Task: estimate the LDA+U result for MgMoTeO6 (#149) (remark: without LO-TO splitting).
Answer: highest optical phonon frequency at Γ 716 1/cm

Task: estimate the SOGGA result for RhPdCuAl (#216) (at 3 gigapascals) (remark: without LO-TO splitting).
Answer: highest optical phonon frequency at Γ 309 1/cm

Q: What does PBEsol give for La3YSc4Sb4 (#107) (+3.6% [001]/[100] shear strain) (remark: without LO-TO splitting)?
A: The highest optical phonon frequency at Γ is 239 1/cm.

Q: What does MACE-MPA-0 (machine-learned potential) give for BaSrTe2 (R-3m) (+3% uniaxial strain along [11-20]) (remark: without LO-TO splitting)?
A: The highest optical phonon frequency at Γ is 122 1/cm.

Task: estimate the PBEsol result for B2 RuAl (Pm-3m) (remark: without LO-TO splitting).
Answer: highest optical phonon frequency at Γ 322 1/cm

Task: estimate the r2SCAN result for CuAl2-type CuIn2 (remark: without LO-TO splitting).
Answer: highest optical phonon frequency at Γ 176 1/cm

Task: estimate the PET-OMat-S (machine-learned potential) result for GeSi3 (#10) (-0.5% isotropic strain within the (010) plane) (remark: without LO-TO splitting).
Answer: highest optical phonon frequency at Γ 493 1/cm
When Si0.75Ge0.25 (diamond-type random alloy, Fd-3m) is measured, the highest zone-centre phonon is 502 cm⁻¹ (film, 300 K, Raman scattering).

Q: What does HSE06 give for Nb2AuC (#160) (remark: without LO-TO splitting)?
A: The highest optical phonon frequency at Γ is 672 1/cm.

Task: estimate the MACE-MPA-0 (machine-learned potential) result for Ca3Ga2As4 (#15) (remark: without LO-TO splitting).
Answer: highest optical phonon frequency at Γ 241 1/cm

Q: What does PBEsol give for Co2N (#58) (remark: without LO-TO splitting)?
A: The highest optical phonon frequency at Γ is 632 1/cm.

Q: What does PET-OMat-S+D3(BJ) (machine-learned potential) give for AsNS2F6 (#12) (at 1.5 gigapascals) (remark: without LO-TO splitting)?
A: The highest optical phonon frequency at Γ is 1517 1/cm.

Q: What does r2SCAN give for LaYCu2O2Te2 (#99) (remark: without LO-TO splitting)?
A: The highest optical phonon frequency at Γ is 443 1/cm.

Q: What does HSE06 give for BaSbO3 (#148) (remark: without LO-TO splitting)?
A: The highest optical phonon frequency at Γ is 646 1/cm.
In the lab, BaSbO3 (breathing-distorted cubic perovskite, Fm-3m) shows a highest zone-centre phonon of 672 cm⁻¹ (powder, Raman scattering).

Q: What does PET-OMat-S (machine-learned potential) give for In2AlGaB2P6 (P1) (remark: without LO-TO splitting)?
A: The highest optical phonon frequency at Γ is 682 1/cm.

Task: estimate the r2SCAN result for RbHS (Cmcm) (at 3 GPa) (remark: without LO-TO splitting).
Answer: highest optical phonon frequency at Γ 2664 1/cm

Task: estimate the PET-OMAD-S+D3(BJ) (machine-learned potential) result for BiTlSe3 (#160) (using the BiInSe3 cell parameters) (remark: without LO-TO splitting).
Answer: highest optical phonon frequency at Γ 176 1/cm

Task: estimate the PET-MAD-S 1.6 (machine-learned potential) result for Hf2ZrRh (#123) (under uniaxial strain of +1.6% in the [110] direction) (remark: without LO-TO splitting).
Answer: highest optical phonon frequency at Γ 154 1/cm

Task: estimate the PET-OMAD-S (machine-learned potential) result for Sn3GeO8 (Pmmm) (remark: without LO-TO splitting).
Answer: highest optical phonon frequency at Γ 785 1/cm

Q: What does vdW-DF3-opt2 give for Ca2ZnNSb (#123) (remark: without LO-TO splitting)?
A: The highest optical phonon frequency at Γ is 487 1/cm.

Q: What does PBEsol give for AlB2N3 (#115) (remark: without LO-TO splitting)?
A: The highest optical phonon frequency at Γ is 1151 1/cm.

Task: estimate the PET-OMat-S (machine-learned potential) result for ZrNi5 (#65) (remark: without LO-TO splitting).
Answer: highest optical phonon frequency at Γ 254 1/cm

Task: estimate the CHGNet 0.3.0 (machine-learned potential) result for stannite Cu2ZnGeS4 (I-42m) (-0.5% biaxial strain in the (001) plane) (remark: without LO-TO splitting).
Answer: highest optical phonon frequency at Γ 275 1/cm

Task: estimate the PBEsol result for CdTi5 (#187) (at 10 gigapascals) (remark: without LO-TO splitting).
Answer: highest optical phonon frequency at Γ 286 1/cm

Task: estimate the PET-OMat-S (machine-learned potential) result for AgSn4 (I4/mmm) (remark: without LO-TO splitting).
Answer: highest optical phonon frequency at Γ 107 1/cm